Na3V(SO4)3 (R-3): calculated and measured properties

Volume
- calculated, r2SCAN: 12.22 Å³/atom
- expt.: 12.47 Å³/atom (293 K, diffraction)